Computed values

When a tetragonal Mg<sub>4</sub>La<sub>5</sub>Al(110) slab (P4/mmm) (film 10.9 angstroms in thickness) is calculated with BEEF-vdW (remark: doubtful: it includes the strain energy of another functional's geometry), the γ<sub>surf</sub> is 0.87 J/m2. When a tetragonal Ag<sub>8</sub>As(100) slab (I4/mmm) (film 17.3 angstroms in thickness) is calculated with DFT (PBEsol), the electron work function is 4.22 eV. We ran HSE06 hybrid DFT on CuFeSb (R3m) and found that its magnetization M is 1.02 μ_B/atom. As measured, CuFeSb (P4/nmm) has a saturation moment per atom of 0.5667 μB (polycrystal, 2 K, SQUID magnetometry). When an orthorhombic BeGeN<sub>2</sub>(100) slab (Pna2<sub>1</sub>) (film 10.3 angstroms in thickness) is calculated with PET-MAD-S 1.6 (machine-learned potential), the γ<sub>surf</sub> is 2.19 J/m2. We ran r²SCAN+SOC on a tetragonal Pt<sub>2</sub>AgZn<sub>2</sub>(100) slab (P4/mbm) (film 3.7 angstroms in thickness) and found that its γ<sub>surf</sub> is 1.55 J/m2. We ran HSE12 on hexagonal MgFe<sub>2</sub> (P6<sub>3</sub>/mmc) and found that its D(E) averaged from about 0.4 eV below to about 0.4 eV above E<sub>F</sub> is 0.438 states/eV per atom, its spin polarization around the Fermi energy is -36.76 % and its maximum local spin moment is 3.091 Bohr magnetons. When neutral H in an interstitial position in cubic Nb<sub>3</sub>Pd (Pm-3n) (Nb-rich limit, 32-atom supercell) is calculated with HSE06 hybrid DFT (remark: doubtful: it includes the strain energy of another functional's geometry), the defect formation energy is -0.10 eV. When a monoclinic InGa<sub>2</sub>AlO<sub>6</sub>(001) slab (C2/c) (film 7.8 angstroms in thickness) is calculated with HSE06 hybrid DFT, the ionization potential is 7.29 eV. We ran r²SCAN+rVV10 on the (001) surface of AuAl8 (I4/mmm) (8.0 Å film) and found that its calculated E<sub>g</sub> is 0.00 eV. When hexagonal CoNi<sub>2</sub>InSb (P-6m2) is calculated with SevenNet-0 (machine-learned potential), the bulk modulus B<sub>0</sub> is 137 GPa. We ran rVV10 on Si substituting for Bi (site 1 of 3) in Bi3InSe6 (Cm) (1 in 9) and found that its ΔE<sub>sub</sub> is 1.02 eV. We ran r2SCAN meta-GGA on neutral O in an interstitial position in cubic LaFe<sub>2</sub> (Fd-3m) (24 atoms/cell) (remark: doubtful) and found that its net spin magnetic moment per cell is 32.77 Bohr magnetons. We ran HSE06 hybrid DFT on a neutral Sn vacancy (next to 3 Ag, 3 Pd and 6 Sn) in PdAg5Sn2 (P3m1) (32-atom cell) and found that its D(E) averaged from about 0.4 eV below to about 0.4 eV above E<sub>F</sub> is 0.296 states/eV per atom. When In replacing Al (8-fold site) in tetragonal RuRh<sub>2</sub>Al<sub>3</sub> (P4/mmm) (1/12 substitution) is calculated with r²SCAN+rVV10+SOC, the D(E) averaged from about 0.4 eV below to about 0.4 eV above E<sub>F</sub> is 0.285 states/eV per atom. We ran DFT-LDA on the (10-10) surface of Ti2Al (P63/mmc) (3.9 Å film) and found that its electron work function is 3.97 eV. When a perovskite LuGaO<sub>3</sub>(001) slab (Pnma) (film 10.3 angstroms in thickness) is calculated with r²SCAN+rVV10, the ionization potential is 6.52 eV. We ran r2SCAN meta-GGA on trigonal Mg<sub>3</sub>Y<sub>3</sub>IrPt<sub>2</sub> (P31m) and found that its lattice constant a is 7.318 angstrom and its c lattice constant is 4.083 angstrom. When rhombohedral MgY<sub>2</sub>CoO<sub>6</sub> (R-3) is calculated with r2SCAN meta-GGA, the lattice constant a is 5.394 angstrom, the c lattice constant is 12.61 angstrom, the crystallographic density D<sub>x</sub> is 5.599 g/cm^3, the avg. NN distance r<sub>NN</sub> is 1.950 angstrom and the minimum interatomic distance is 1.860 angstrom. We ran DFT (PBEsol) on Au replacing Zn (site 1 of 4) in monoclinic Cd<sub>3</sub>HgZn<sub>4</sub>S<sub>8</sub> (Pm) (1/8 substitution) (remark: doubtful) and found that its net spin magnetic moment per cell is 0.335 Bohr magnetons and its maximum local spin moment is 0.080 Bohr magnetons. When a (110) film of Mg3Zn2In (about 9 Å thick (on the ordered crystal's own axes), with Ca for the outermost Mg) is calculated with r2SCAN meta-GGA, the electron work function is 3.05 eV. We ran PET-OMAD-S (machine-learned potential) on Ta₄MoRuC₂N₄ (Cm) and found that its ΔH<sub>f</sub> is -0.51 eV per atom. We ran HSE06 hybrid DFT on an orthorhombic ZrPd<sub>2</sub>Si<sub>2</sub>(010) slab (Cmc2<sub>1</sub>) (film 11.2 angstroms in thickness) and found that its electron work function is 4.21 eV. When Mg replacing Si in orthorhombic SiS<sub>2</sub> (Ibam) (1/12 substitution) is calculated with DFT-LDA (remark: doubtful: it includes the strain energy of another functional's geometry), the ΔE<sub>sub</sub> is 1.93 eV. We ran r2SCAN meta-GGA on Na replacing Cd in monoclinic Ag<sub>2</sub>CdSiSSe<sub>3</sub> (Cm) (1/4 substitution) and found that its calculated widest band gap in the vicinity of the Fermi level is 1.045 eV and its calculated energy gap between occupied and unoccupied states is 0.000 eV. When the (100) surface of CdZn4SSe4 (I-4m2) (8.0 Å film) is calculated with HSE06 hybrid DFT, the electron affinity χ is 3.61 eV. When Zn substituting for Co (6-fold site) in Co2Al5 (P63/mmc) (1 in 8) is calculated with HSE06 hybrid DFT, the D(E) averaged from about 0.4 eV below to about 0.4 eV above E<sub>F</sub> is 0.242 states/eV per atom. We ran DFT (PBEsol) on a neutral vacancy on the C sublattice (site 4 of 5) in rhombohedral Ta<sub>3</sub>TiVC<sub>5</sub> (R3m) (40-atom host supercell, chemical potentials taken from the elemental phases) and found that its defect formation energy is 0.98 eV. We ran r2SCAN meta-GGA on a trigonal TiPt<sub>3</sub>Si<sub>6</sub>(11-20) slab (P3m1) (film 5.7 angstroms in thickness) and found that its γ<sub>surf</sub> is 1.41 J/m2. When monoclinic ScHf<sub>2</sub>Zn<sub>9</sub> (C2/m) is calculated with r2SCAN meta-GGA, the D(E) averaged from about 0.4 eV below to about 0.4 eV above E<sub>F</sub> is 0.580 states/eV per atom. We ran DFT (PBEsol) on a nanosheet of rhombohedral GeP (R3m) (4-layer) (remark: doubtful) and found that its ionization potential is 4.85 eV. When monoclinic ordered HfS<sub>0.5</sub>Te<sub>1.5</sub> (C2/m) is calculated with r²SCAN+SOC, the D(E) averaged from about 0.4 eV below to about 0.4 eV above E<sub>F</sub> is 0.193 states/eV per atom. We ran DFT (PBEsol) on a neutral vacancy on the B sublattice (site 2 of 4) in orthorhombic GaB<sub>4</sub>P<sub>4</sub>Sb (Imm2) (50-atom host supercell, chemical potentials taken from the elemental phases) and found that its defect formation energy is 0.69 eV.